Computed values

Formula	Space group	Functional	Result	experiment
Sb2O3F3	R32, rhombohedral	DFT-r2SCAN	ρ 5.01 g/cm^3; formation energy with respect to competing phases 143 meV/atom; atomization energy per atom 3.81 eV atom⁻¹; density of states at the Fermi level 0.13 per eV per atom	-
Sc3GaO6	R-3, rhombohedral	an optimally tuned hybrid with spin-orbit coupling	calculated bandgap 6.97 eV	-
LiNi7O8	Cmmm	DFT-r2SCAN	modulus of rigidity (G) 98 GPa; E-modulus 253 GPa	-
In6S7	P21/m	DFT-HSE06	calculated bandgap 0.81 eV	band gap = 0.75 eV (intrinsic dark conductivity)